Experiment gives Li2MgMn3O8 (cation-ordered cubic spinel, P4332) an ordered moment of 3 μB (powder, for Mn, 1.8 K, SQUID magnetisation isotherm up to 7 T). PBE+U gives Li2MgMn3O8 [R-3m] a highest spin moment of any atom of 3.150 μB.

Tersoff (force field) gives SiGe [R3m] (-1% biaxial strain in the (11-20) plane) an atomic volume of 21.0 Å3/atom.

optB88-vdW gives MoReS3Se [Pmm2] a DOS near E_F (about ±0.4 eV) of 0.425 states/eV per atom.

DFT (LDA) gives NdIr3B2 [P6/mmm] (+2.4% uniaxial deformation along [11-20], cell otherwise fixed) a total magnetic moment per atom of 0.55 μB/atom.

EAM (force field) gives Fe2Co2PdNi3 [Pmm2] a wavenumber of the lowest-lying optical phonon at the Brillouin zone centre (negative if imaginary) of 121.6 cm^-1.

DFT-PBE predicts that TiWRuCo [P4mm] has an atomic volume of 14.0 Å3/atom.

DFT-PBE predicts that GaBiO4 [P3121] (+3% biaxial strain parallel to (0001)) has a perpendicular strain ε_⊥ along the (0001) normal of -1.355 %.

When TiSe2 (P-3c1) is measured, the band gap is 0.15 eV (film, 1 layer, 10 K, ARPES). DFT-HSE06 gives titanium diselenide (TiSe2) [P42/nmc] a theoretical smallest direct gap of 0.535 eV.

SevenNet-0 (machine-learned potential) gives TaNBr [Cmmm] an atomic volume of 17.1 Å3/atom.

DFT-PBEsol gives MnCo3 [P4/mmm] a wavenumber of the lowest-lying optical phonon at the Brillouin zone centre (negative if imaginary) of 210.4 cm^-1.

DFT-PBE gives SrPd2As2 [I4/mmm] (at 8 GPa) (remark: without LO-TO splitting) an ω_max(Γ) of 248 cm^-1.

Measurements on WSi2 (I4/mmm) find a highest zone-centre phonon of 450 cm⁻¹ (film, Raman scattering). revPBE gives α-tungsten disilicide (-1.5% biaxial strain parallel to (100)) (remark: without LO-TO splitting) an ω_max(Γ) of 466 cm^-1.

Experiment gives KMgF3 (Pm-3m) an electronic permittivity of 1.85 (single crystal, infrared reflectivity at room temperature) and a refractive index of 1.404 (at 632.8 nm). PBEsol+D3(BJ) gives cubic perovskite potassium magnesium trifluoride a wavenumber of the lowest-lying optical phonon at the Brillouin zone centre (negative if imaginary) of 153.0 cm^-1, a mean clamped-ion dielectric constant of 2.126, a direction-averaged n(0) of 1.458 and a birefringence (n_e − n_o) of 0.000.

MACE-MPA-0 (machine-learned potential) predicts that breithauptite (nickel antimonide) (+2% uniaxial deformation along [0001], cell otherwise fixed) has a wavenumber of the lowest-lying optical phonon at the Brillouin zone centre (negative if imaginary) of 115.5 cm^-1.

TPSS predicts that Ga5PAs4 [R3m] has a harmonic average of the effective mass of holes over crystal directions of 0.120 m0.

DFT-PBE gives HfPt3Si4 [Pm] (+2.4% uniaxial deformation along [100], cell otherwise fixed) a DOS near E_F (about ±0.2 eV) of 0.509 states/eV per atom, an E(ε) − E(0) of 6.081 meV/atom and a uniaxial stress (tension positive) of 4.918 GPa.

DFT-PBEsol gives AgCuAl2 [P-6m2] ((10-10)-plane biaxial strain: +3%, cell clamped out of plane) a mean nearest-neighbour distance of 2.656 Å, a shortest Al–neighbor distance in the first coordination shell of 2.596 Å and a longest Al bond length in the first coordination shell of 2.935 Å.

PBE+D3(BJ)+SOC gives cubic strontium fluoride ((110)-plane biaxial strain: +2%, cell clamped out of plane) an E(ε) − E(0) of 7.145 meV/atom and a mean biaxial stress (tension positive) of 3.346 GPa.

DFT-PBE gives W2MoGe3Si3 [Cm] a DOS near E_F (about ±0.2 eV) of 0.149 states/eV per atom.

DFT-PBEsol gives In5Sb4Bi [Imm2] (+0.75% biaxial strain parallel to (001)) an E(ε) − E(0) of 0.603 meV/atom and a mean biaxial stress (tension positive) of 0.383 GPa.

PBE+D3(BJ) predicts that TiReSe4 [P-6m2] (at 0.5 GPa) has a DOS near E_F (about ±0.2 eV) of 0.688 states/eV per atom, a spin polarization around the Fermi energy of 23.66 % and a highest spin moment of any atom of 0.256 μB.

When unstrained FeAsS (P21/c) is measured, the band gap is 0.78 eV. DFT (LDA) gives iron sulfarsenide (FeAsS) [P21/c] ((100)-plane biaxial strain: -4.5%, cell clamped out of plane) (remark: doubtful) a theoretical smallest direct gap of 1.039 eV.

In the lab, Sb (R-3m) shows a Young's modulus of 77.9 GPa (as-cast). In the lab, Sb (rhombohedral, R-3m) shows a Poisson's ratio of 0.33 (polycrystal, derived from measured elastic moduli). In the lab, Sb (trigonal, R-3m) shows a shear modulus of 20 GPa. SevenNet-0 (machine-learned potential) predicts that antimony (Sb) [Pm-3m] has a Voigt–Reuss–Hill shear modulus of 23.89 GPa, a Hill Young's modulus E_H of 60.99 GPa, an elastic stiffness c11 of 122.3 GPa, an elastic stiffness c12 of 7.14 GPa, an elastic stiffness c44 of 11.99 GPa and an isotropic Poisson ratio (VRH) of 0.277.

Stillinger-Weber (force field) predicts that 15R-zinc(II) sulfide [R3m] (-3% biaxial strain parallel to (0001)) has an E(ε) − E(0) of 17.40 meV/atom and a mean biaxial stress (tension positive) of -5.816 GPa.